DFT (PBEsol) predicts that NbGa12 (space group Im-3) has a density of states N(E) averaged over approximately E<sub>F</sub> ± 0.4 eV of 0.426 states/eV per atom.
MACE-MPA-0+D3(BJ) (machine-learned potential) gives MnNa<sub>2</sub>SiSe<sub>4</sub> (space group P-4) (remark: doubtful: it relaxed to a cell whose proportions differ from the given one's by over 8%) a lowest zone-center optical phonon frequency (negative if imaginary) of -45.61 cm-1.
mTASK predicts that GaNaSe<sub>2</sub> (space group Ibam) has a calculated E<sub>gap</sub> of 2.90 eV.
SevenNet-l3i5 (machine-learned potential) predicts that Al<sub>5</sub>Ni<sub>3</sub>Ti (space group Imm2) has a formation energy per atom of -0.41 eV per atom.
DFT (r2SCAN) gives SnHgCuAgTe<sub>4</sub> (space group I-4) a formation energy per atom of -0.19 eV per atom.
DFT (r2SCAN) gives Ir<sub>3</sub>Ca<sub>2</sub>As<sub>4</sub> (space group P4mm) (uniaxial strain ε = -0.75% along [001]) a strain energy per atom of 0.341 meV atom⁻¹ and a σ (uniaxial, tension positive) of -0.849 GPa.
r2SCAN0 predicts that Rb3AlF6 (space group I4/mmm) (on the lattice of Cs3AlF6) has a calculated E<sub>g</sub>^dir of 8.180 eV.
DFT (r2SCAN) gives CrCu<sub>4</sub>Te<sub>3</sub>Se (space group Cm) (remark: doubtful: it includes the strain energy of another functional's geometry) a formation energy per atom of -0.16 eV per atom.
LDA+U predicts that RbFeCl3 (space group Pm-3m, No. 221) has a largest local magnetic moment (spin contribution) of 3.590 Bohr magnetons. Experiment gives RbFeCl3 (P63/mmc) an ordered moment of 2 μB (for Fe, 1.6 K, neutron powder diffraction).
SCAN+rVV10 predicts that C<sub>2</sub>H<sub>6</sub>Br<sub>5</sub>SeTa (space group Cmc2<sub>1</sub>) has an atomic volume of 19.5 Å³ per atom.
DFT (r2SCAN) gives Co<sub>7</sub>Mo<sub>2</sub>Nb<sub>4</sub> (space group R3m) a density of states N(E) averaged over approximately E<sub>F</sub> ± 0.4 eV of 1.079 states/eV per atom, a near-E<sub>F</sub> spin polarization of -19.44 % and a largest local magnetic moment (spin contribution) of 1.788 Bohr magnetons.
optPBE-vdW gives Zn<sub>4</sub>Cd<sub>3</sub>S<sub>3</sub>Se<sub>4</sub> (space group R3m) a calculated E<sub>gap</sub> of 0.00 eV.
rev-vdW-DF2 predicts that IrTeBr (space group P3m1) has a m<sub>e</sub>* of 0.86 m_0.
DFT (PBEsol) gives AlIn<sub>3</sub>ScN<sub>5</sub> (space group Imm2) a lowest zone-center optical phonon frequency (negative if imaginary) of 79.64 cm-1.
DFT (r2SCAN) gives Tl<sub>3</sub>Pu (space group Pm-3m) (under biaxial strain of +4.5% in the (111) plane) a density of states N(E) averaged over approximately E<sub>F</sub> ± 0.4 eV of 1.261 states/eV per atom and a largest local magnetic moment (spin contribution) of 5.564 Bohr magnetons.
DFT (r2SCAN) predicts that Al<sub>4</sub>ZnMgSe<sub>8</sub> (space group R3m) has a m<sub>e</sub>* of 0.16 m_0.